DFT results

r2SCAN+rVV10 predicts that the ruthenium iridium oxide Ru$_2$IrO$_7$ in P2$_1$2$_1$2 has an E$_{form}$ of -1.05 eV/atom.
DFT (r2SCAN) gives the molybdenum nitride MoN$_{12}$ in R$\bar{3}$ a net magnetic moment μ of 0.00 μB per atom.
DFT (r2SCAN) predicts that KMn$_2$Cu$_2$AsSe$_2$ in P4mm has a K$_0$ of 34 GPa.
the RPA on formation and cohesion (on r2SCAN's orbitals) predicts that CuTaF6 in I4/m has a cohesive energy in the random-phase approximation of 4.70 eV/atom and a formation energy E$_f$ at the RPA level of -2.74 eV/atom.
hybrid DFT (HSE06) predicts that the titanium vanadium oxide TiVO$_3$ in R3c has a HSE06 mean altermagnetic band splitting of 0.026 eV.
DFT (r2SCAN) predicts that the vanadium platinum germanide V$_4$Pt$_5$Ge$_5$ in I$\bar{4}$ has a net magnetic moment μ of 0.00 μB per atom.
DFT (r2SCAN) gives Co13Ir2Pd2B2 in P2/m a K$_0$ of 215 GPa.
r2SCAN+U predicts that the iron gallium rhodium oxide Fe$_3$GaRh$_2$O$_9$ in P6$_3$/mcm has a magnetization allowing for noncollinear spins of 0.00 T and a m$_{net}$ per magnetic atom (spins free to rotate) of 0.00 μB.
r2SCAN+rVV10 predicts that Pb5Se4Cl2 in C2/m has an elastic shear modulus of 14 GPa and an E of 35 GPa.
r2SCAN+rVV10 predicts that the (010) CuMgCdInSe$_4$ surface in Pc has a specific surface energy of 0.43 J/m^2.
DFT (r2SCAN) gives Sc2NbO5 in P-1 a V/N of 11.4 Å³/atom.
DFT (r2SCAN) gives intermetallic Ta$_3$MoNi$_8$Ga$_4$ in Pm$\bar{3}$m a K$_0$ of 216 GPa.
DFT (r2SCAN) gives Ba$_2$Sb$_2$Te$_5$ in P2$_1$/c an E$_{form}$ of -0.99 eV/atom.
DFT (r2SCAN) predicts that the palladium silicide Pd$_8$Si in Cmcm has a net magnetic moment μ of 0.00 μB per atom.
optB86b-vdW gives the sodium lead telluride NaPbTe in P$\bar{3}$m1 a net magnetic moment μ of 0.00 μB per atom.
DFT (r2SCAN) gives the barium cobalt niobium nitride BaCo$_2$NbN$_3$ in Pmc2$_1$ a crystal density of 6.67 g/cm3, an energy above the convex hull of competing phases of 110 meV per atom, an energy of cohesion of 5.26 eV/atom and an electronic DOS g(E$_F$) of 0.18 per eV per atom.
DFT (r2SCAN) predicts that intermetallic Th$_2$Fe$_2$In in I4/mmm has a V/N of 23.4 Å³/atom.
DFT (r2SCAN) predicts that Zn2Ru2O5 in Pmn21 has a highest magnetic moment on any atom of 1.01 μB, a μ$_{0M}$ of 0.01 T and a magnitude of the spin polarization at the Fermi level of 24 %.
DFT (r2SCAN) gives Fe$_4$AlGeSi$_3$ in P4mm a crystal density of 6.59 g/cm3, an energy above the convex hull of competing phases of 62 meV per atom, an energy of cohesion of 4.66 eV/atom and an electronic DOS g(E$_F$) of 0.19 per eV per atom.
DFT (r2SCAN) predicts that Sc9C2S8 in P-1 (no spin) has an E$_{form}$ of -1.88 eV/atom.
DFT (r2SCAN) predicts that the tantalum rhenium boride TaReB$_4$ in P$\bar{6}$m2 has a crystal density of 11.76 g/cm3, an energy above the convex hull of competing phases of 182 meV per atom, an energy of cohesion of 7.13 eV/atom and an electronic DOS g(E$_F$) of 0.19 per eV per atom.
DFT (r2SCAN) gives the calcium gallium antimonide CaGaSb$_2$ in Pmc2$_1$ an E$_{form}$ of -0.63 eV/atom.
hybrid DFT (HSE06) gives the bismuth nickel oxide Bi$_2$NiO$_6$ in P4$_2$/mnm a calculated smallest direct gap of 0.78 eV, a crystal density of 8.49 g/cm3 and an energy above the convex hull of competing phases of 72 meV per atom.
r2SCAN+U predicts that γ-Ti$_3$O$_5$ has a V/N of 10.9 Å³/atom. In the lab, it shows a volume of 10.68 Å³/atom (300 K, diffraction).